LiHg2InS4 (Pmn21) by HSE06 => calculated lowest direct bandgap 1.878 eV
ordered Hf0.5Ti0.5TaSi4 (P2) by rev-vdW-DF2 => DOS within ~0.4 eV of E_F 0.282 states/eV per atom
C2H2Cl4 (P21/c) by PBEsol+D3 => V/N 16.0 Å^3/atom [experimental value: volume = 18.25 Å³/atom (150 K, diffraction)]
Pb2SnS3 (Immm), started as Imm2 by LDA => V/N 24.0 Å^3/atom